{"formula": "β1-trinickel silicide", "experiment": "resistivity 90 μΩ cm (295 K, upper end of the range 80–90 quoted in a review's table)", "xc": "r2SCAN meta-GGA", "remark": "doubtful", "intrinsic resistivity at 300 K [uOhm cm]": 37.3}
{"formula": "AuScGe", "sg": "P63mc", "case": "-4.5% equibiaxial strain in (0001), other strain components zero", "experiment": "unstrained AuScGe (P63mc): resistivity 60 μΩ cm (polycrystal, 300 K)", "xc": "DFT (PBEsol)", "remark": "doubtful", "intrinsic resistivity at 300 K [uOhm cm]": 59.4}
{"formula": "hexagonal ReB2", "sg": "P63/mmc", "case": "-0.5% uniaxial strain along [0001]", "xc": "r2SCAN meta-GGA", "intrinsic resistivity at 300 K [uOhm cm]": 6.0}
{"formula": "TiNbSiGe", "sg": "Cmm2", "xc": "DFT (PBEsol)", "intrinsic resistivity at 300 K [uOhm cm]": 43.0}
{"formula": "alpha-titanium", "experiment": "resistivity 41.7 μΩ cm (298 K, conductivity)", "xc": "DFT (PBEsol)", "intrinsic resistivity at 300 K [uOhm cm]": 50.8}
{"formula": "B2 RuSc", "sg": "Pm-3m", "xc": "DFT (PBEsol)", "intrinsic resistivity at 300 K [uOhm cm]": 7.9}
{"formula": "antiperovskite InTi3C", "sg": "Pm-3m", "xc": "r2SCAN meta-GGA", "intrinsic resistivity at 300 K [uOhm cm]": 43.9}
{"formula": "In", "sg": "I4/mmm", "case": "-2.4% uniaxial strain along [100]", "experiment": "unstrained In (body-centered tetragonal, I4/mmm): resistivity 8 μΩ cm (273 K)", "xc": "DFT (PBEsol)", "intrinsic resistivity at 300 K [uOhm cm]": 7.4}
{"formula": "AlB2-type niobium diboride", "case": "uniaxial strain ε = -2% along [11-20]", "experiment": "unstrained NbB2 (AlB2 type, P6/mmm): resistivity 32 μΩ cm (298 K)", "xc": "DFT (PBEsol)", "intrinsic resistivity at 300 K [uOhm cm]": 8.2}
{"formula": "CsCl-type rhodium aluminide", "xc": "DFT (PBEsol)", "intrinsic resistivity at 300 K [uOhm cm]": 4.3}
{"formula": "GaCo2Nb", "sg": "P4/mmm", "xc": "r2SCAN meta-GGA", "intrinsic resistivity at 300 K [uOhm cm]": 15.8}
{"formula": "rock-salt TaC", "sg": "Fm-3m", "experiment": "resistivity 25 μΩ cm (298 K)", "xc": "DFT (PBEsol)", "intrinsic resistivity at 300 K [uOhm cm]": 15.0}